{"compound": "ordered Ge0.5Si0.5O2", "space_group": "C2221", "method": "HSE06@PBE", "calculated largest spacing between adjacent energy levels near the Fermi level [eV]": 6.125, "calculated ε(lowest unoccupied) − ε(highest occupied) [eV]": 6.125}
{"compound": "boron nitride", "space_group": "Fmm2", "system": "atomically thin sheet, 5 layers", "method": "HSE06@PBE", "calculated lowest direct band-gap energy E_dir [eV]": 5.808, "lab value": "BN (hexagonal (h-BN), P63/mmc): smallest direct gap 6.4 eV (film, 300 K, photocurrent spectroscopy)"}
{"compound": "alpha-quartz-type gallium orthoarsenate", "space_group": "P3121", "method": "DFT (LDA)", "ΔE_f [eV atom⁻¹]": -1.78, "lab value": "formation enthalpy -240.6 kcal/mol (298 K)"}
{"compound": "Fe4Ni", "space_group": "C2/m", "method": "EAM (force field)", "bulk modulus [GPa]": 181, "lab value": "Fe0.8Ni0.2 (alloy, ε (hcp), P63/mmc): bulk modulus 171.8 GPa (high-pressure phase, extrapolated to zero pressure, diamond-anvil XRD)"}
{"compound": "CoNiSi4(1 1 0) surface", "space_group": "I41/amd", "system": "5.7 Å film", "method": "DFT-r2SCAN", "remark": "doubtful: it includes the strain energy of another functional's geometry", "specific surface energy [J m⁻²]": 1.82}
{"compound": "ZrO2", "space_group": "Pca21", "system": "(100) surface, 7.9 Å film", "method": "DFT (LDA)", "remark": "doubtful: the cells may differ in a second way, such as a distortion that only some of them made, so their differences needn't come from the stated change", "calculated VBM–CBM gap [eV]": 3.47, "lab value": "bulk ZrO2 (phase not stated): band gap 5.8 eV"}
{"compound": "shandite Co3Sn2S2", "system": "germanium on the tin site (Ge_Sn) (6-fold site), 1 in 8", "method": "DFT-PBE", "a-axis length [angstrom]": 5.385, "unit-cell parameter c [angstrom]": 13.01, "mean dopant-site bond length (CN = 6) [angstrom]": 2.577, "ΔV/V (per-atom volumes) [%]": -1.258}
{"compound": "rock-salt cesium chloride(0 0 1) surface", "space_group": "Fm-3m", "system": "10.6 Å film", "method": "DFT-r2SCAN", "specific surface energy [J m⁻²]": 0.11}
{"compound": "B27 iron monoboride(0 0 1) surface", "system": "6.0 Å film", "method": "DFT (LDA)", "work function [eV]": 4.83, "lab value": "FeB (Pnma): work function 3.6 eV"}
{"compound": "In2GeSiO7", "space_group": "Cm", "system": "neutral O interstitial, 33-atom cell, from the pure elements", "method": "DFT-PBEsol", "E_form [eV]": 1.58}
{"compound": "AlBN2", "space_group": "P3m1", "method": "PET-OMAD-S (machine-learned potential)", "atomic volume [Å³ per atom]": 8.2}
{"compound": "ZrSiC2(11-20) surface", "space_group": "R3m", "system": "8.2 Å film", "method": "DFT (LDA)", "valence band maximum below the vacuum level [eV]": 3.94}
{"compound": "Al3P2As(0 1 0) surface", "space_group": "Imm2", "system": "17.6 Å film", "method": "DFT-r2SCAN", "specific surface energy [J m⁻²]": 1.04}
{"compound": "LaPd2Sb2", "space_group": "P4/nmm", "system": "neutral interstitial oxygen atom (O_i), 30-atom cell", "method": "DFT-r2SCAN", "displacement d_max of the most displaced host atom [angstrom]": 0.430}
{"compound": "TiSnO4(1 0 0) surface", "space_group": "Pmn21", "system": "6.2 Å film", "method": "DFT-PBEsol", "conduction band minimum below the vacuum level [eV]": 5.10}
{"compound": "austenite (iron)", "method": "PET-OMat-S (machine-learned potential)", "atomic volume [Å³ per atom]": 10.3, "lab value": "volume 11.89 Å³/atom (diffraction)"}